{"formula": "monoclinic MoRuGe2", "sg": "P21, monoclinic", "xc": "DFT-LDA", "volume per atom [Å^3/atom]": 14.4}
{"formula": "rhombohedral Zr3Te2S", "sg": "R32, rhombohedral", "case": "ε_biax = +0.8% in the (0001) plane", "xc": "PET-OMat-S (machine-learned potential)", "volume per atom [Å^3/atom]": 22.5}
{"formula": "AuTaN2", "sg": "R-3m", "xc": "r2SCAN meta-GGA", "volume per atom [Å^3/atom]": 13.4}
{"formula": "orthorhombic lead indium niobate", "sg": "Amm2, orthorhombic", "case": "ε_biax = -1% in the (100) plane", "xc": "SevenNet-0 (machine-learned potential)", "volume per atom [Å^3/atom]": 15.1}
{"formula": "Co9PtNi2", "sg": "P4/mmm", "xc": "DFT (PBEsol)", "volume per atom [Å^3/atom]": 10.8}
{"formula": "orthorhombic Mg2Cr2MnO8", "sg": "Pmn21, orthorhombic", "xc": "PBE+U", "volume per atom [Å^3/atom]": 10.7}
{"formula": "orthorhombic GeV3C3Sn", "sg": "Pmm2, orthorhombic", "xc": "rSCAN", "volume per atom [Å^3/atom]": 14.6}
{"formula": "MoNbN2", "sg": "P-6m2", "xc": "PET-OMat-S (machine-learned potential)", "volume per atom [Å^3/atom]": 10.5}
{"formula": "A15 Nb3Pb", "sg": "Pm-3n", "measured": "volume 18.30 Å³/atom (diffraction)", "xc": "DFT (PBEsol)", "volume per atom [Å^3/atom]": 18.6}
{"formula": "rhombohedral Sc2In2BN5", "sg": "R3m, rhombohedral", "xc": "DFT (PBEsol)", "volume per atom [Å^3/atom]": 10.6}
{"formula": "Sn7Ge3Si6", "sg": "Pm", "case": "+1.5% biaxial strain in the (010) plane", "xc": "PET-MAD-S 1.6 (machine-learned potential)", "volume per atom [Å^3/atom]": 27.4}
{"formula": "monoclinic SnGe3S4", "sg": "Cm, monoclinic", "xc": "PET-OMAD-S (machine-learned potential)", "volume per atom [Å^3/atom]": 20.7}